Simulation summary

Crystal & Space group & Case & Theory & Remark & Result & lab value \\
\hline
MgGeNAs & P3m1 & - & GGA-PBEsol & - & ΔH_f -0.4 eV atom⁻¹ & - \\
W2MoReSe8 & Pmm2 & - & GFN1-xTB (tight binding) & doubtful: it relaxed to a cell whose proportions differ from the given one's by over 8% & B_0 46 GPa & - \\
ordered Zr0.5Ti0.5O2 & I-4m2 & -1% equibiaxial strain in (001) & GGA-PBE & - & calculated bandgap energy 2.3 eV & unstrained Zr0.5Ti0.5O2 (alloy, Pbcn): band gap = 3.65 eV (diffuse reflectance at room temperature) \\
ordered Hf0.5Zr0.5O2 & P-4m2 & at a pressure of 6 GPa & rev-vdW-DF2 & - & conduction-band effective mass 0.85 mₑ & - \\
zinc-blende copper(I) bromide & - & (001) in-plane biaxial strain of +3%, no out-of-plane cell relaxation & PET-OMAD-S (machine-learned potential) & - & lowest optical-branch frequency at the BZ center (negative for an imaginary mode) 112.2 cm^-1 & - \\
MgCo6Ge6 & P6/mmm & - & MACE-MPA-0 (machine-learned potential) & - & volume per atom 13 Å3/atom & volume = 13.27 Å³/atom (diffraction) \\
NbMoSe4 & - & sheet & GFN1-xTB (tight binding) & - & DOS near E_F (about ±0.2 eV) 0.720 states/eV per atom & - \\
In2NP & P3m1 & - & optB88-vdW & without LO-TO splitting & maximum zone-center phonon frequency (no LO-TO splitting) 462 cm^-1 & - \\
CuZn3O4 & Cm & - & r²SCAN & - & volume per atom 12 Å3/atom & - \\
K6TaNbSe16 & C2 & -1% equibiaxial strain in (001) & SevenNet-0 (machine-learned potential) & - & ΔE vs. the undeformed cell 0.174 meV per atom; average in-plane stress (tensile positive) -0.087 GPa & - \\
ordered Ta0.5Nb0.5N & Imm2 & - & r²SCAN & - & isotropic shear modulus μ (Hill approximation) 257.2 GPa; modulus of elasticity (Hill average) 617.6 GPa; ν_H 0.201; polycrystalline P-wave velocity 7.703 km/s; polycrystalline shear wave velocity 4.713 km/s; Debye temperature Θ_D from the average sound velocity 700.4 K & - \\
Cd2FeClBr5 & P3m1 & -2.25% equibiaxial strain in (0001) & rVV10 & - & net spin moment 0.4 Bohr magnetons per atom & - \\